When a sheet of 1T-hafnium(IV) selenide (3 layers) is calculated with DFT-PBEsol, the ionization energy is 5.5 eV.
We ran DFT (LDA) on the Ta(Ti) defect in zirconium titanate (I-4m2) (under -1% of biaxial strain in the (001) plane, 1 in 5) (remark: doubtful) and found that its net spin moment of the cell is 0.114 μB and its largest spin moment on one atom is 0.018 μB.
We ran PET-MAD-S 1.6+D3(BJ) (machine-learned potential) on ZrSn3S8 (P-3m1) and found that its elastic constant C44 is 10.55 GPa, its highest zone-centre vibration of the computed cell is 355.1 cm⁻¹ and its Poisson's ratio (Hill average) is 0.254.
When a sheet of InGaSe2 (P63mc) (2 layers) is calculated with PBE+D3(BJ) (remark: doubtful), the ionization energy is 5.4 eV.
When a sheet of epsilon-indium(II) selenide (3 layers) is calculated with DFT-r2SCAN, the electron affinity is 4.6 eV. As measured, InSe (layered, R3m) has an electron affinity of 4.45 eV (few layers).
We ran DFT-PBEsol on gamma-Ge3N4 (Fd-3m) and found that its theoretical band gap is 2.0 eV.
We ran PET-OMat-S (machine-learned potential) on FeTaO4 (Cmcm) and found that its bulk modulus is 83 GPa.
We ran DFT-PBE on the (11-20) surface of MnNiSeTe (P3m1) (5.8 Å film) and found that its surface energy is 0.2 J/m².
When a sheet of CrTa3Te4Se4 is calculated with DFT (LDA) (remark: not the ground state), the formation energy is -0.4 eV per atom.
When the (11-20) face of ZnMgO2 (P3m1) (8.2 Å film) is calculated with DFT-PBE, the electron affinity is 3.2 eV.
When a sheet of SnGeSeTe (Pmc2_1) (2 layers) is calculated with rev-vdW-DF2 (remark: doubtful), the ionization energy is 4.4 eV.
When Sb substituting for Sn in MoSnS4 (P-6m2) (1 in 4) is calculated with r2SCAN+D3(BJ), the substitution energy is 1.0 eV.
When a neutral Sr vacancy in BaSrZrTiO6 (F-43m) (40-atom cell) is calculated with DFT-r2SCAN, the theoretical widest gap near the Fermi level is 3.021 eV and the theoretical gap between filled and empty levels is 0.000 eV.
We ran HSE06@PBE on the (001) face of AlGaInN3 (P2_1) (9.8 Å film) and found that its electron affinity is 4.2 eV.
When a sheet of PdSeO3 is calculated with DFT (LDA), the electron affinity is 4.6 eV.
When Ge3Si5 (P3m1) is calculated with DFT (LDA), the theoretical widest gap near the Fermi level is 0.340 eV and the theoretical gap between filled and empty levels is 0.340 eV.
When the (100) face of MnP-type platinum monosilicide (5.6 Å film) is calculated with DFT-r2SCAN, the work function is 5.2 eV. In the lab, PtSi (Pnma) shows a work function of 4.97 eV.
We ran PBE+D3(BJ) on Al5GaN4As2 (P3m1) and found that its density of states within about 0.4 eV of the Fermi level is 0.124 states/eV per atom.
When the (010) face of Nb3CN2 (Immm) (4.4 Å film) is calculated with DFT-PBE, the surface energy is 1.2 J/m².
We ran DFT-PBE on AlIn2P2As (P3m1) and found that its lattice constant a is 4.158 Å and its lattice constant c is 10.16 Å.
We ran DFT (LDA) on I substituting for Te in K2Te (Fm-3m) (1 in 8) (remark: doubtful: it includes the strain energy of another functional's geometry) and found that its substitution energy is 0.3 eV.
When a neutral As vacancy in Ag3AsS3 (R3c) (28-atom cell) is calculated with DFT-PBEsol, the mean outward shift of the defect site's first shell of neighbours is -0.330 Å and the largest shift of a host atom is 1.293 Å.
We ran DFT-PBEsol on the V(Pd)× defect in a sheet of palladium disulfide (24-atom cell) and found that its work function is 5.5 eV.
We ran r2SCAN+SOC on a neutral Ga-on-Sb antisite (next to 6 Li and 5 Zn) in Li2Zn2GaSb (Pm) (36-atom cell, from the pure elements) (remark: doubtful: it includes the strain energy of another functional's geometry) and found that its formation energy is 0.7 eV.